cubic AgMnPbPt [F-43m, No. 216]
functional: SevenNet-0 (machine-learned potential)
volume per atom: 18.9 Å3/atom

orthorhombic Mo6W [Fmmm, No. 69]
functional: PBEsol
volume per atom: 15.4 Å3/atom

zinc-blende silver monochloride
functional: rSCAN
volume per atom: 26.8 Å3/atom
expt.: AgCl (Fm-3m): volume = 21.33 Å³/atom (diffraction)

trigonal Au2Br2ClNa [P3m1, No. 156]
functional: PBE
volume per atom: 24.5 Å3/atom

hexagonal CoMo2NiP2 [P-62m, No. 189], (0001) biaxial strain, ε = -1%
functional: PBE
volume per atom: 12.1 Å3/atom

monoclinic C5Ta3V2 [C2/m, No. 12]
functional: PET-MAD-S 1.6 (machine-learned potential)
volume per atom: 10.3 Å3/atom

orthorhombic ordered Sn0.4Si0.1Ge0.5 [Imm2, No. 44], (001) biaxial strain, ε = +1.5%
functional: r2SCAN
volume per atom: 27.7 Å3/atom

tetragonal CdCl4Pb [P4/mmm, No. 123]
functional: PET-MAD-S 1.6 (machine-learned potential)
volume per atom: 25.8 Å3/atom

trigonal CSi3Sn2 [P3m1, No. 156], P = 8 GPa
functional: PBEsol
volume per atom: 16.7 Å3/atom

dhcp aluminium
functional: LDA
volume per atom: 15.9 Å3/atom
expt.: Al (Fm-3m): volume = 16.60 Å³/atom (diffraction)

rhombohedral ordered HgS0.8Se0.2 [R3m, No. 160]
functional: PBE
volume per atom: 28.2 Å3/atom

monoclinic AgAuPb3 [C2, No. 5]
functional: PET-MAD-S 1.6 (machine-learned potential)
volume per atom: 26.6 Å3/atom

monoclinic ordered Sn0.5Si0.5O2 [P21, No. 4]
functional: SevenNet-0 (machine-learned potential)
volume per atom: 16.6 Å3/atom

V4GeSn3 [P2/m]
functional: PET-OMat-S (machine-learned potential)
volume per atom: 19.9 Å3/atom

cubic FeHfO6Sr2 [Fm-3m, No. 225], (001) biaxial strain, ε = +0.8%
functional: r2SCAN
volume per atom: 12.2 Å3/atom

3C-carborundum [F-43m, No. 216]
functional: PBEsol
volume per atom: 10.4 Å3/atom
expt.: volume = 10.35 Å³/atom (diffraction)

monoclinic SiO2 (silicon(IV) oxide) [C2, No. 5]
functional: LDA
volume per atom: 17.0 Å3/atom
expt.: SiO2 (P3221): volume = 13.03 Å³/atom (diffraction)

trigonal GeHfS8Si2 [P3m1, No. 156]
functional: r2SCAN
volume per atom: 41.5 Å3/atom

cubic diamond (carbon)
functional: r2SCAN+SOC
volume per atom: 5.6 Å3/atom
expt.: volume = 5.67 Å³/atom (313 K, diffraction)

Au5Sn [R32]
functional: PET-OMat-S (machine-learned potential)
volume per atom: 18.9 Å3/atom
expt.: volume = 17.88 Å³/atom (diffraction)

cubic Na3YBr6 (sodium yttrium bromide) [Fm-3m, No. 225], P = 2 GPa
functional: PBEsol
volume per atom: 31.0 Å3/atom

orthorhombic P (elemental phosphorus) [Cmce, No. 64], (010) biaxial strain, ε = +0.8%
functional: PBE+D4
volume per atom: 18.0 Å3/atom
expt.: unstrained P (Cmce): volume = 19.03 Å³/atom (293 K, diffraction)

tetragonal ordered Ga0.75Al0.25As [P-4m2, No. 115], (001) biaxial strain, ε = +2%
functional: GFN1-xTB (tight binding)
volume per atom: 23.9 Å3/atom

fluorite-type cobalt disilicide
functional: RPBE
volume per atom: 13.1 Å3/atom
expt.: volume = 12.87 Å³/atom (diffraction)

hexagonal Co3GeSi2Ti3 [P-6, No. 174]
functional: rVV10
volume per atom: 13.4 Å3/atom

D022 niobium trialuminide
functional: PET-MAD-S 1.6 (machine-learned potential)
volume per atom: 15.8 Å3/atom

YScO3 [P63/mmc], +1.5% biaxial strain in the (0001) plane
functional: LAK
volume per atom: 14.1 Å3/atom

tetragonal KNb2O6Y [P4/mmm, No. 123]
functional: r2SCAN
volume per atom: 12.8 Å3/atom

rhombohedral AgAlO2 (silver aluminium oxide) [R-3m, No. 166]
functional: PBE
volume per atom: 10.8 Å3/atom
expt.: AgAlO2 (P63/mmc): volume = 11.09 Å³/atom (diffraction)

cubic Ga16Ni7Tm6 [Fm-3m, No. 225]
functional: PBE
volume per atom: 16.4 Å3/atom

monoclinic InNa7O4 [P2/m, No. 10]
functional: PBE
volume per atom: 21.9 Å3/atom

tetragonal ordered Zn2Sn0.5Si0.5O4 [I-4, No. 82]
functional: rigid-ion Morse (force field)
volume per atom: 12.4 Å3/atom